Computed values

1. LaCl$_3$(10$\bar{1}$0) surface, reaction La* + PF3(g) → La(PF3)* at a top La atom (originally bonded to 8 Cl), 1.96 nm² surface cell: HSE06-D3(BJ)//r²SCAN+rVV10 (remark: not checked against measurements) reaction energy of the ligand's uptake -0.56 eV
2. Ta5N6 in P63/mcm, C trapped at a vacancy of Ta, the lowest of the inequivalent Ta sites, C next to 1 N, host N/Ta displaced off the lattice sites, including the vacancy's formation, C taken from CH4 with release of H2, removed Ta referred to the pure element: r²SCAN+rVV10 on rescaled r²SCAN geometries (remark: not checked against measurements; the real crystal is probably full of vacancies, unlike this ideal one; a site further from the vacancy may bind it more) solution energy (without zero-point energy) 5.27 eV, solution energy (with zero-point energy from r2SCAN) 4.75 eV
3. theta-alumina, $\mathrm{H_{i}}$–$\mathrm{Hf_{Al}}$, charge -1, spin 1/2, on the Al site with 6 O at a mean 1.93 Å, about Cs symmetry, nucleus: Al with 4 O at 1.77 to 1.86 Å, 2.88 Å from the atom with the most spin: PBEsol on HSE06 geometries (remark: the isotropic part lacks core polarization) isotropic ²⁷Al hyperfine coupling a 217 MHz, axial ²⁷Al hyperfine coupling b (A∥ = a + 2b) 15.5 MHz
4. C-type scandium oxide, $\mathrm{V_{Sc}}$–$\mathrm{Zr_{Sc}}$, charge -2, on the Sc site with 6 O at 2.12 Å and the Sc site with 6 O at 2.08 to 2.16 Å, atom: O with 3 Sc at 1.97 to 2.08 Å, 2.4 Å from the defect: r²SCAN Bader charge of O (ground state) -1.31 e, change in the Bader charge of O (from the perfect crystal) 0.07 e
5. hydrogen interstitial close to the amorphous La$_2$O$_3$/amorphous SiO$_2$ interface, distance to interface 1 = 1.6 Å, in a-La$_2$O$_3$, local coordination 1 La + 1 O at q = +1, 3 La at q = -1: HISS (remark: one site in one model; a metastable level in HSE06; the H stays a proton, with its electrons on the stack's own atoms; not converged with the cell's size; its depth differs with its charge; the same calculation in HSE06 missed its lab check) transition level above valence band of amorphous La2O3 (0/-1) 2.21 eV
6. wurtzite AlN in P63mc, Ca on Al's site next to Ga on Al's site, charge 0, spin 1/2, about C1 symmetry, nucleus: Al with 4 N at 1.86 to 1.93 Å, 1.93 Å from the atom with the most spin: HSE quadrupole coupling eQVzz/h of ²⁷Al 9.03 MHz, field-gradient asymmetry η 0.22, net spin on the atom (in its Voronoi cell) -0.001 electrons, net s spin on the atom (in its PAW sphere) -0.003 electrons, net p spin on the atom (in its PAW sphere) -0.005 electrons, net d spin on the atom (in its PAW sphere) 0.003 electrons
7. monoclinic zirconia, $\mathrm{Nb_{Zr}}$–$\mathrm{N_{O}}$, charge +1, spin 1/2, on the O site with 3 Zr at a mean 2.09 Å, about C1 symmetry, nucleus: O with 1 Nb at 1.91 Å and 2 Zr at 2.18 to 2.26 Å, 2.66 Å from the atom with the most spin: HSE (remark: this charge is never the stable one) principal ¹⁷O hyperfine value (smallest in size) -3.69 MHz, principal ¹⁷O hyperfine value (middle in size) -4.49 MHz, principal ¹⁷O hyperfine value (largest in size) -37.2 MHz, core-polarization part of the isotropic ¹⁷O hyperfine coupling 9.39 MHz
8. diamond(100)-(2×1), with one H on each dimer atom, after replacing 4.0 H per nm² by Cl, removal of one surface atom as CCl2(g), 1.01 nm² surface cell: HSE06//r²SCAN+rVV10 (remark: not checked against measurements; an upper bound) removal energy (at the easiest site found, with any ligands taken from the surface) 9.57 eV
9. β-silicon carbide, $\mathrm{P_{i}}$, in the q = +1 charge state: GGA-PBEsol (remark: from a small supercell, whose images affect the defect strongly) on-site force constant of P (softest direction) 14.6 eV/Å², on-site force constant of P (intermediate direction) 22.6 eV/Å², on-site force constant of P (stiffest direction) 25.6 eV/Å²
10. trimolybdenum silicide in No. 223: optB86b-vdW on r²SCAN geometries energy of formation -0.3 eV/atom; vs experimental value: formation enthalpy = -116.4 kJ/mol (298 K, Knudsen effusion)
11. heavily manganese-doped β-Ga$_2$O$_3$ (C2/m) with dopants occupying 4.17% of the gallium sites (1.6×10²¹ atoms/cm³), periodic array of neutral dopants, site beside 6 O, at the undoped r2SCAN lattice, site symmetry m: r²SCAN (remark: not checked against measurements; another form is close in energy, and other methods may prefer it) mean nearest-neighbor distance of Mn 2.020 Å, shortest nearest-neighbor distance of Mn 1.898 Å, longest nearest-neighbor distance of Mn 2.138 Å, displacement of Mn from the lattice site 0.02 Å, magnetic moment per dopant 4 μB, mean nearest-neighbor distance of the replaced atom in the undoped host 1.998 Å
12. luzonite Ga$_{0.75}$Al$_{0.25}$As in No. 215, $\mathrm{Na_{Al}}$, ordered structure, atoms exchanged with the bulk elements: r²SCAN with HSE06 band edges (remark: not checked against measurements) formation energy with Fermi level in mid gap 2.38 eV, most stable charge with Fermi level in mid gap -2 e
13. Ir(111) with one fcc-bound O atom per four top-layer Ir atoms (2×2 periodicity), surface Ir atom (bonded to 9 Ir, and to Si of the adsorbate; 1.2 Å below the adsorbate-free surface's top heavy atom) beside intact adsorbed SiCl2, at a coverage of 0.98/nm²: PBEsol ΔSCF on r²SCAN+rVV10 geometries (remark: its lab check passed, but had no case like this; a bond of the surface opens) core-level Ir 4f7/2 binding energy (from the Fermi level, calibrated to one measured line) 60.56 eV, core-level Ir 4f7/2 binding-energy shift (relative to the substrate's own line) -0.25 eV
14. Ti substituting for Al at the coincidence interface of RuAl(110) with Ti-terminated TiN(111), one impurity atom per 1.64 nm², near-coincidence match of 13:21 surface cells, in-plane rotation 11.3°, misfit accommodated by straining TiN 1.7% and -1.2%: r²SCAN (remark: not checked against measurements; an idealized interface, with no sites tried inside the TiN) segregation energy from a substitutional site in bulk RuAl (negative if bound) (most stable site) 0.03 eV
15. HfZrO4 in Pc, F on O's site next to La on Hf's site, an ordered alloy, in its lowest form at each charge: HSE (remark: not checked against measurements) change in formation energy at a hydrostatic volume change of -1.5% (charge 0) 280 meV, change in formation energy at a hydrostatic volume change of +1.5% (charge 0) -274 meV, change in formation energy at -2% biaxial strain in the (001) plane (charge 0) 506 meV, change in formation energy at +2% biaxial strain in the (001) plane (charge 0) -477 meV, change in formation energy at -1% strain under uniaxial stress along [100] (charge 0) 68 meV, change in formation energy at +1% strain under uniaxial stress along [100] (charge 0) -66 meV
16. amorphous InGaO_x (In/Ga = 2/1), O atom (bonded to 3 In and 1 Ga; 2.35 Å from the defect) at an O vacancy holding two H (charge +2; as one H on metal and a hydroxyl; the missing O was bonded to 1 In and 2 Ga; nearest metals Ga at 2.0 Å, Ga at 2.1 Å, In at 2.4 Å, In at 3.0 Å and Ga at 3.7 Å): LAK on r²SCAN geometries (remark: such values missed their lab check; a learned potential made the glass) quadrupole coupling C_Q of ¹⁷O 3.30 MHz
17. cuprite (cuprous oxide), $\mathrm{V_{O}}$–$\mathrm{Cl_{O}}$, lowest formation energy configuration for each q: HSE (remark: the supercell may bias an open shell's anisotropy; a charge isn't stable at this strain; not checked against measurements) transition level above the valence band top at a hydrostatic volume change of -1.5% (0/-1) 1.403 eV, transition level above the valence band top at a hydrostatic volume change of +1.5% (0/-1) 1.456 eV, transition level above the valence band top at -2% biaxial strain in the (001) plane in the most favourable orientation (0/-1) 1.360 eV, transition level above the valence band top at +2% biaxial strain in the (001) plane in the most favourable orientation (0/-1) 1.342 eV, transition level above the valence band top at -1% strain under uniaxial stress along [110] in the most favourable orientation (0/-1) 1.385 eV, transition level above the valence band top at +1% strain under uniaxial stress along [110] in the most favourable orientation (0/-1) 1.410 eV
18. one Sc atom on free-standing monolayer 1H-WSe2 with O in place of one Se of the upper face, where it lands from above, in a periodic sheet of 81 atoms: r²SCAN+rVV10 highest filled level relative to the vacuum (on the atom's side) -3.74 eV, lowest empty level relative to the vacuum (on the atom's side) -3.41 eV
19. Y monomer on Ru(10$\bar{1}$0): transition-state theory on RPBE with PBEsol's prefactor (remark: the same calculation in r2SCAN+rVV10 missed its lab check on barriers; the program warned about an electronic state; the slab's magnetism may be an artefact) rate per path of hopping in the easiest direction (25 °C) 1.7e+10 s⁻¹, rate per path of hopping in the easiest direction (100 °C) 3.8e+10 s⁻¹
20. V_O defect in the interface region of a-HfO$_2$ on a-SiO$_2$, 0.6 Å into the amorphous HfO2 from interface 2, total charge +2, reaction: H in the O vacancy + H on a nearby anion → the vacancy + H2: HISS (remark: one path at one site in one model; may include a change elsewhere in the stack; the products have a lower arrangement; not checked against measurements) reverse barrier 1.21 eV
21. reaction Al(CH3CH(CH2)CH3)2(dmap)* → Al(CH3CH(CH2)CH3)(dmap)* + CH3CH(CH2)CH3* on Al/Cu-terminated θ-CuAl2(101), dmap: 1-dimethylamino-2-propoxide: rev-vdW-DF2 (remark: this method puts whole depositions too far uphill) reaction energy (each species adsorbed separately) -0.43 eV
22. rutile SnO2 in P42/mnm, Al on Sn's site next to Ga on Sn's site, charge -1, spin 1/2, about Cs symmetry: HSE net spin on all the Al atoms -0.01 electrons, net spin on all the Ga atoms -0.01 electrons, net spin on all the O atoms 1.02 electrons, net spin on all the Sn atoms -0.01 electrons
23. H$_2$O$_2$* dissociation to OOH* + H* on O/Rh(111) with 11.9 O atoms/nm², surface cell area 1.01 nm²: harmonic transition-state theory on optB88-vdW//rev-vdW-DF2 (remark: the same calculation in rev-vdW-DF2 missed its lab check on clean surfaces' barriers; the layer rearranges into a higher form than its reference, and a lower one may exist; an adsorbed state may be short-lived) log10 of the backward rate constant in s⁻¹ (300 °C, per site at unit coverages) 12.6
24. the reaction TiCl4* + SiI3* → TiCl3* + SiClI3* on Si/Ti-terminated C54-TiSi2(131) (axes a < b < c): r²SCAN+rVV10//rev-vdW-DF2 (remark: the same calculation in rev-vdW-DF2 missed its lab check; the saddle has no imaginary mode on a rigid slab; close to its periodic image, so may depend on the cell's size; a much lower path may exist; a reactant or product has no intact minimum; further bonds break past the saddle) activation barrier from the separately adsorbed reactants 1.70 eV